When KMoP₂O₇ in P2₁/c is calculated with HSE06, the calculated band gap is 4.14 eV. When Ra2Yb(BO3)2 in C2/m is calculated with HSE06, the calculated band gap is 1.64 eV. We ran r2SCAN on K3NaNp2O6 in C2/c and found that its calculated band gap is 1.37 eV. We ran HSE06 on C₁₄H₂₈N₄O₁₈S₂V₂ in P1̄ and found that its calculated band gap is 4.00 eV. When KSH in P2₁/m is calculated with HSE06, the calculated band gap is 4.44 eV. When CuCrZrS4 in Imma is calculated with HSE06, the calculated band gap is 0.88 eV. We ran HSE06 on Cm(IO3)3 in P21/c and found that its calculated band gap is 4.84 eV. We ran HSE06 on Sr₅CaSb₄ in C2/m and found that its calculated band gap is 0.49 eV. We ran HSE06 on Al₂SnS₄ in Cccm and found that its calculated band gap is 2.65 eV. We ran HSE06 on AgF₂ in Cmce and found that its calculated band gap is 2.63 eV. Experimentally, AgF2 (alpha-AgF2, Pbca) has a band gap of 2.2 eV (ceramic, spectroscopic ellipsometry). When ZrCoRuSn in F4̄3m is calculated with r2SCAN, the calculated band gap is 0.00 eV. We ran HSE06 on FrCdCmSe₃ in Cmcm and found that its calculated band gap is 2.88 eV.